Calculated properties

The (110) face of cubic Ru (space group Fm-3m, #225) (6.7 Å film) was studied in GGA-PBEsol (remark: doubtful: it includes the strain energy of another functional's geometry), where its surface energy equals 3.21 J/m².
Within r²SCAN, iridium-site ruthenium (RuIr) in cubic IrS2 (space group Pa-3, #205) (1 in 8) (remark: doubtful: it includes the strain energy of another functional's geometry) is found to have a substitution energy of -0.72 eV.
Within GGA-PBE, monoclinic GeC3Si6 (space group Cm, #8) is found to have a calculated band gap of 0.00 eV.
Within GGA-PBEsol, monoclinic Mg2ZnSi2 (space group P2/c, #13) is found to have a shortest distance between two atoms of 2.389 Å.
Silicon-site silver (AgSi) in trigonal TiSiO4 (space group P321, #150) (1 in 6) was studied in r2SCAN+rVV10, where its calculated widest gap near the Fermi level equals 3.108 eV and its calculated gap between filled and empty levels equals 0.674 eV.
Within r2SCAN+rVV10, a neutral Ir vacancy in SrIrO3 (space group Cmcm) (30-atom cell) is found to have a density of states within about 0.4 eV of the Fermi level of 0.659 states/eV per atom.
Within GGA-PBE, the (110) face of tetragonal GeAlAsSe (space group P4/mmm, #123) (10.9 Å film) is found to have a work function of 4.26 eV.
Within GGA-PBEsol, a (101)-oriented slab of MnFe (about 8 Å thick ({111} on the underlying cubic axes), with Pt for the outermost Mn) (remark: doubtful: the cells may be in different spin or electronic states, so their differences needn't come from the stated change) is found to have a density of states within about 0.2 eV of the Fermi level of 1.194 states/eV per atom.
Within GGA-PBEsol, a neutral vacant iron site (VFe) in cubic FeAl2O4 (space group Fd-3m, #227) (28-atom cell) (remark: doubtful: the average over energy may be far from the value at the Fermi level itself, and can even change the other way) is found to have a density of states within about 0.4 eV of the Fermi level of 0.190 states/eV per atom and a spin polarisation near the Fermi level of -42.77 %.
Within r²SCAN, rhombohedral CaPdBr6 (space group R-3, #148) is found to have a calculated widest gap near the Fermi level of 0.878 eV and a calculated gap between filled and empty levels of 0.878 eV.
A neutral vacant nitrogen site (VN) (site 2 of 4) in monoclinic ordered Hf0.5Ti0.5N (space group P2/m, #10) (24-atom cell) was studied in GGA-PBEsol, where its mean outward shift of the defect site's first shell of neighbours equals 0.056 Å and its largest shift of a host atom equals 0.097 Å.
A freestanding sheet of In2Ga2SeSTe2 was studied in GGA-PBE (remark: doubtful: the cell and its end members may not have kept one structure), where its energy of mixing from InGaSeTe and InGaSTe as such sheets equals -0.617 meV/atom.
Within GGA-PBEsol, the (110) surface of chalcopyrite BeSiAs2 (space group I-42d) (3.8 Å film) is found to have a calculated band gap of 1.18 eV.
When HfS2 (P-3m1) is measured, the band gap is 1.9 eV. Within LAK, CdI2-type HfS2 is found to have a calculated band gap of 1.59 eV.
Sn2SiGeO8 (space group Pmmm) was studied in GGA-PBE (remark: doubtful: it includes the strain energy of another functional's geometry), where its formation energy equals -1.70 eV per atom.
A freestanding sheet of rhombohedral SbBiSeTe2 (space group R3m, #160) (1 layer) was studied in PBE+D3(BJ) (remark: doubtful), where its electron affinity equals 4.34 eV.
A neutral Al-on-As antisite (3-fold site) in AlB3P2As2 (space group R3m) (32-atom cell) was studied in LDA, where its mean outward shift of the defect site's first shell of neighbours equals 0.071 Å and its largest shift of a host atom equals 0.072 Å.
Within BLYP, rhombohedral Hf5GeN8 (space group R-3m, #166) (remark: doubtful: it includes the strain energy of another functional's geometry) is found to have an energy of mixing from Ge3N4 and Hf3N4 in the Fd-3m structure of 95.12 meV/atom.
Copper-site nickel (NiCu) in chalcopyrite CuAlS2 (1 in 8) was studied in PET-OMat-S (machine-learned potential), where its substitution energy equals 0.72 eV.
Within GGA-PBEsol, yttrium-site zirconium (ZrY) in cubic TbYFe4 (space group F-43m, #216) (1 in 4) is found to have a lattice constant a of 7.069 Å, a mean distance from the doped site to its 16 nearest neighbours of 2.932 Å and a change in volume per atom of -1.055 %.
Within rev-vdW-DF2, the (11-20) face of trigonal MoSi3C4 (space group P3m1, #156) (7.7 Å film) is found to have a density of states within about 0.2 eV of the Fermi level of 0.265 states/eV per atom.
Within GLLB-SC, HfSiO4 (space group I41/amd) is found to have a calculated smallest direct gap of 8.726 eV.
Silicon-site bismuth (BiSi) in B20 NiSi (space group P2_13, #198) (25% Bi) was studied in GGA-PBE, where its density of states within about 0.4 eV of the Fermi level equals 0.460 states/eV per atom.
Within PBEsol+D3(BJ), a freestanding sheet of monoclinic Bi4Sb2Te9 (space group C2/m, #12) (1 layer) is found to have an electron affinity of 4.15 eV.
Within SevenNet-l3i5 (machine-learned potential), the (001) face of monoclinic CoPt (space group P2/m, #10) (12.9 Å film) is found to have a surface energy of 1.95 J/m².
Within GGA-PBE, tetragonal Ni6AlBi (space group P4/mmm, #123) (remark: doubtful) is found to have a density of states within about 0.4 eV of the Fermi level of 0.671 states/eV per atom.
In the lab, the (111) surface of Au (Fm-3m) shows a work function of 5.31 eV ((111) face). Within GGA-PBEsol, the (111) face of cubic Au (space group Fm-3m, #225) (9.5 Å film) is found to have a work function of 5.28 eV.
The (110) surface of Li2LuIn (space group Fm-3m) (7.2 Å film) was studied in GGA-PBE, where its work function equals 3.76 eV.
Within vdW-DF-C09, the (111) face of cubic IrSi2 (space group Fm-3m, #225) (13.1 Å film) (remark: doubtful: it includes the strain energy of another functional's geometry) is found to have a surface energy of 1.51 J/m².
In experiments on bulk ZrN (phase not stated), the band gap is 0 eV (metallic, no gap). The (10-10) surface of ZrN (space group P63/mmc) (11.1 Å film) was studied in LDA, where its calculated band gap equals 0.00 eV.
Within r²SCAN, the (100) face of tetragonal Ca2Au2Pb (space group P4/mbm, #127) (4.0 Å film) is found to have a work function of 3.26 eV.
A neutral vacant gallium site (VGa) (site 1 of 2) in rhombohedral InGa2AlO6 (space group R3, #146) (40-atom cell) was studied in GGA-PBEsol, where its net spin moment of the cell equals 2.998 μB and its largest spin moment on one atom equals 0.344 μB.